r²SCAN+rVV10 run on Sc2OsZn in No. 225 finished: volumetric mass density = 8.43 g/cm3, energy relative to competing phases = 22 meV/atom, cohesive energy = 5.14 eV/atom, N(EF) = 0.45 per eV per atom
r2SCAN run on Ag6Zn7(11-26) slab in No. 166 finished: workfunction = 4.3 eV
r2SCAN run on Mn5PdS8 in C2/m finished: volumetric mass density = 4.05 g/cm3, energy relative to competing phases = 54 meV/atom, cohesive energy = 3.96 eV/atom, N(EF) = 0.32 per eV per atom
Boltzmann equation in r²SCAN+rVV10 run on Ca2BiScO6 in No. 14 finished: anisotropy factor κ_lat(max)/κ_lat(min) at T = 300 K from the BTE with the r2SCAN meta-GGA = 1.16, lattice thermal conductivity along the least conductive direction at 300 K (BTE, r2SCAN) = 4.23 W/m·K, average frequency-normalised phonon broadening at 300 K from r2SCAN including dispersion interactions = 2.4 %, κl,avg (300 K, phonon BTE, r2SCAN) = 4.46 W/m·K
HSE06+MBD-FI (on r²SCAN+rVV10's structures) run on 3R-NbS2 in R3m, scheme: MBD-FI, parts: layers finished: interlayer binding energy (HSE06+MBD-FI) = 21.7 meV/Å²
r2SCAN run on Cd3BeTe4 in No. 215 finished: r2SCAN electron-phonon coupling constant λ at a doping of 0.1 holes per atom = 0.39, ω_log (r2SCAN, 0.1 holes/atom) = 8.3 meV, superconducting critical temperature Tc at a hole doping of 0.1 per atom (anisotropic theory, r2SCAN) = 0.3 K, r2SCAN-calculated critical temperature for superconductivity at a hole doping level of 0.1 per atom = 0.3 K
r2SCAN run on CsCl-type ScAl finished: volume = 19 Å³ per atom
anisotropic Eliashberg theory in r²SCAN run on In3SnO6 in R-3 finished: Tc (anisotropic Eliashberg, r2SCAN) = 0.0 K
r2SCAN run on Sc2(TeO3)3 in P21/c finished: volumetric mass density = 4.82 g/cm3, energy relative to competing phases = 7 meV/atom, cohesive energy = 4.97 eV/atom
Meep, on r²SCAN run on Ba2Hg3Tl3 in No. 187 finished: image contrast of the mask's dense lines = 95.3 %, reticle-induced offset in best focus between two pitches = 18.9 nm
r2SCAN run on Sc4GeTe3 in No. 65 finished: avg. imaginary dielectric constant from band-to-band transitions (800–2500 nm) = 7.9, average C_abs/V of a small sphere in water (λ = 700–1350 nm) = 8.7 μm² per μm³, average C_abs/V of a small sphere in water (λ = 400–700 nm) = 14.7 μm² per μm³
the bands' velocities (r²SCAN, with PBEsol's spin-orbit correction) run on Ir4Cu2B3 in Amm2 finished: plasma energy ħω_p (r2SCAN) = 5.03 eV
r2SCAN run on La2Ni5C3 in No. 127 finished: magnetic moment per atom = 0.0 Bohr magnetons per atom
r²SCAN+rVV10 run on Cu2SnTeS2 in Cmc21 finished: incompressibility = 68 GPa
r²SCAN+rVV10 run on CsAgThS3 in No. 63 finished: Debye average elastic wave velocity (vm) = 2.15 km s⁻¹, maximum sound velocity over all directions = 4.48 km s⁻¹, minimum acoustic velocity v_min over all propagation directions = 1.67 km s⁻¹, polycrystalline acoustic impedance = 19.0 MRayl, Cahill minimum thermal conductivity κ_min at 300 K = 0.43 W/m·K
r²SCAN+rVV10 run on LiSn4Se5 in I4/m finished: magnetic moment per atom = 0.0 Bohr magnetons per atom
Boltzmann transport at a constant relaxation time (r²SCAN's bands fitted to HSE06's, with spin-orbit coupling) run on Bi2SnTe4 in No. 166, temperature: 600, bands: hse06, doping: 20 finished: thermopower at 600 K for hole doping of 10²⁰ cm⁻³ within the constant scattering time approximation = 171 μV/K, transport effective mass of holes for p = 10²⁰ cm⁻³ at 600 K = 0.17 m₀, p-type Nv*K* at 600 K and a carrier density of 10²⁰ cm⁻³ = 11.0, p-type PF_max (600 K, τ = 10 fs) = 59.3 μW/(cm K²), peak thermoelectric power factor (PF) for holes along the most favourable axis at 600 K with a constant relaxation time of 10 fs = 71.4 μW/(cm K²), ratio of the maximum p-type power factor along the best axis to the worst-axis power factor at the same carrier concentration and 600 K = 1.7
Boltzmann equation in r²SCAN+U run on NiPt3O6 in No. 55 finished: κC/(κP + κC) at T = 300 K (r2SCAN+U phonon BTE) = 0.70 %, mean phonon Γ/ω at 300 K (r2SCAN+U BTE) = 0.81 %
r2SCAN run on Li6In3Sn in No. 11 finished: plasma energy ħω_p (r2SCAN) = 4.04 eV, electrical resistivity of a square nanowire 8 nm wide at 300 K (r2SCAN) = 42.4 μΩ-cm, Ziman resistivity ρe-ph at T = 77 K = 5.89 μΩ-cm, Drude relaxation time at 300 K (r2SCAN) = 8.9 fs, r2SCAN phonon-limited TCR at 300 K = 0.364 % per K, r2SCAN electrical resistivity anisotropy ratio (max/min) = 1.93
r²SCAN+rVV10 run on cubic CuIr2S4(100) slab finished: surface energy γ = 1.1 J m⁻²
r2SCAN run on La3TbO6 in R-3 finished: volume = 18 Å³ per atom
r2SCAN run on Sc4SiN3 in P63/mmc finished: volume = 13 Å³ per atom
r2SCAN run on beta1-Mg3In finished: G-modulus = 20 GPa, Young's modulus E = 53 GPa
DD-r²SCANH with spin-orbit coupling run on HfS3 in P21/m finished: calculated band-gap energy = 2.3 eV [measured: band gap = 2.45 eV (monoclinic P2_1/m, single crystal, UV-VIS absorption)]
HSE06 run on Bi2CuSe3Cl in No. 11 finished: calculated band-gap energy = 0.8 eV
r2SCAN run on NbVGeC(10-11) slab in No. 186 finished: surface energy γ = 2.1 J m⁻²
AMSET without the carriers' screening of phonons (r²SCAN's bands fitted to HSE06's, with spin-orbit coupling) run on defect chalcopyrite mercury gallium sulfide finished: μe (AMSET, 600 K) = 44 cm² V⁻¹ s⁻¹, n-type PF_max at 600 K calculated with AMSET = 2.9 μW/(cm K²), n-type Seebeck coefficient S (10¹⁹ cm⁻³, 600 K, AMSET) = -205 μV/K, peak n-type ZT at 600 K with an assumed lattice thermal conductivity = 0.15, second-best-axis μn at 600 K computed with AMSET = 47 cm² V⁻¹ s⁻¹, Fröhlich scattering rate for electrons in the pristine material at 600 K = 160.6 per ps
HSE06 with spin-orbit coupling run on orthoenstatite-type magnesium metagermanate finished: calculated band-gap energy = 5.0 eV [measured: optical gap = 5.68 eV (polycrystal, 295 K, diffuse reflectance)]
r2SCAN run on L12 ScIr3 finished: incompressibility = 265 GPa
r2SCAN run on YMoN2 in No. 62 finished: r2SCAN BTE mean free path Λ50 at 50% thermal conductivity accumulation at 300 K = 61.1 nm, Γ_4ph/Γ_total of heat-carrying phonons at 300 K (r2SCAN, BTE) = 2.0 %
HSE06 run on CuNbO3 in C2/m finished: calculated band-gap energy = 2.2 eV [measured: band gap = 1.89 eV (powder, diffuse reflectance)]
HSE06 run on Bi3ScS6 in R-3 finished: calculated direct band gap = 2.36 eV